Calculated properties

Ti4ZnCoN2 [Amm2] / OFR2 (remark: doubtful: it includes the strain energy of another functional's geometry) / mixing energy relative to Ti2ZnN and Ti2CoN in the Cmcm structure -6.039 meV/atom
Ga3AlAsSb3 [P3m1] / DFT-r2SCAN / unit cell dimension a 4.253 angstrom / c lattice constant 14.04 angstrom / mass density 5.107 g/cm3 / average nearest-neighbor distance 2.583 angstrom / min. As–1NN distance 2.474 angstrom / longest As–neighbour distance in the first coordination sphere 2.567 angstrom
Ga2AlLa [P-3m1, no. 164] / DFT-r2SCAN / atomic volume 23.3 Å³/atom
SiCO4 [C222_1, no. 20] / DFT-r2SCAN / ΔHf -1.97 eV atom⁻¹
In2GaAlN4 [P3m1] / DFT-r2SCAN / ΔHf -0.51 eV atom⁻¹
Au5Ti [Cmmm, no. 65], at 15 GPa / CHGNet 0.3.0 (machine-learned potential) (remark: without LO-TO splitting) / ω_max(Γ) 175 1/cm
AuAgRb2Te2 [P-6m2, no. 187] / DFT-PBEsol / atomic volume 33.1 Å³/atom
AlGaP2 [Cm, no. 8], on the lattice of GaAlAs2 / DFT-PBEsol (remark: without LO-TO splitting) / ω_max(Γ) 376 1/cm
AgCuS [P63/mmc] / vdW-DF-cx (remark: doubtful: it relaxed to a cell whose proportions differ from the given one's by over 8%) / atomic volume 15.7 Å³/atom; vs experiment: AgCuS (Pmc21): volume = 17.63 Å³/atom (120 K, diffraction)
Hg3CdSTe3 [Amm2, no. 38] / rSCAN (remark: doubtful: it includes the strain energy of another functional's geometry) / ΔHf -0.28 eV atom⁻¹
In6AsSb5 [Pmm2], on the lattice of Ga6AsSb5 / r²SCAN50 / calculated minimum vertical band gap 3.134 eV
W3Nb2Zr [P4/mmm, no. 123] / TPSS / density of states within about 0.2 eV of the Fermi energy 1.001 states/eV per atom